Calculated properties

EuMg2Ag in Cmcm was studied in r2SCAN, where its largest atomic moment equals 6.90 μB, its magnetisation equals 0.00 T, its size of the spin polarisation at Fermi level equals 0.00 % and its lead of parallel spins over the best other order equals -24 meV per magnetic atom.
Within r2SCAN, Sc2InS4 in Fd-3m is found to have a shear modulus of 21 GPa and a Young's modulus of 55 GPa.
LaMg3Sb3 in R-3 was studied in r2SCAN+rVV10, where its density equals 4.44 g/cm³, its energy above competing phases equals -1 meV/atom and its cohesive energy equals 3.37 eV/atom.
Within r2SCAN, Fe7PdSe16 in No. 148 is found to have a largest atomic moment of 0.45 μB and a magnetisation of 0.05 T.
LaAuSb(10-14) in No. 194 was studied in r2SCAN, where its adsorption energy of whole CH4 in r2SCAN equals -0.28 eV.
YFe2 in No. 194 was studied in r2SCAN, where its energy of formation equals 0.0 eV/atom.
TeSe2 in P-3m1 (no spin) was studied in r2SCAN+D4, where its bulk modulus equals 29 GPa.
Within r2SCAN, Mo15Os in No. 221 is found to have a volume of 16 Å³/atom.
Within r2SCAN, Ca2AgTaO6 in No. 11 is found to have a density of 5.99 g/cm³, an energy above competing phases of 62 meV/atom and a cohesive energy of 5.68 eV/atom.
As measured, YZn (Pm-3m) has a formation enthalpy of -89.79 kJ/mol (powder, 298 K, zinc vapour pressure by dew point). Within MS2, B2 YZn in No. 221 is found to have an energy of formation of -0.3 eV/atom.
Within r2SCAN, ordered Ta0.5Nb0.5O2(1 0 0) in No. 88 is found to have a surface energy of 1.1 J/m2.
As measured, PbTe (Fm-3m) has an ionisation energy of 4.9 eV (photoemission threshold). Within r2SCAN, a (1 0 0) slab of altaite (PbTe) is found to have an ionization energy of 4.8 eV.
Within LDA, LaRu3B2 in P6/mmm is found to have a calculated band gap of 0.0 eV.
Within r2SCAN, the (001) surface of Ir2Si in Pnma is found to have a surface energy of 2.2 J/m2.
HfZr3Mo8O32 in No. 5 was studied in r2SCANh, where its energy of formation equals -2.5 eV/atom.
Within r2SCAN, Mg8ScIr7F48 in No. 148 is found to have a shear modulus of 27 GPa and a Young's modulus of 62 GPa.
Within r2SCAN, Cs2NaVO4 in No. 11 is found to have a net moment of 0.0 μB/atom.
Within r2SCAN, Sc3Bi2Te in No. 12 (remark: 100% if the elements aren't told apart) is found to have a share of the equilibrium shape on its main form of face of 67 %.
Ta5GeSi2 in No. 140 was studied in r2SCAN, where its volume equals 16 Å³/atom.
When ZrGe2 (Cmcm) is measured, the volume is 17.78 Å³/atom (diffraction). ZrGe2 in No. 63 was studied in r2SCAN, where its volume equals 18 Å³/atom.
Within r2SCAN, HfZr3O(11-20) in No. 148 is found to have a work function of 3.7 eV.
Within r2SCAN+U, GeVO2 in No. 12 is found to have a shear modulus of 63 GPa and a Young's modulus of 162 GPa.
Sr2ZnTeO6 in No. 12 was studied in r2SCAN, where its elongation of the equilibrium shape equals 1.022, its flatness of the equilibrium shape equals 1.06, its share of the equilibrium shape on its main form of face equals 26 %, its mean surface energy of the equilibrium shape equals 1.14 J/m², its formation energy of a 5 nm particle equals -2.117 eV per atom and its sphericity of the equilibrium shape equals 0.95.
Within G0W0 with the Wannier-Mott model (from r2SCAN), Zn4Se3S in P-43m (remark: with the binding by the Wannier-Mott model) is found to have a calculated optical gap by G0W0 and the Bethe-Salpeter equation of 2.90 eV and an energy of the lowest direct exciton by G0W0 and the Bethe-Salpeter equation of 2.90 eV.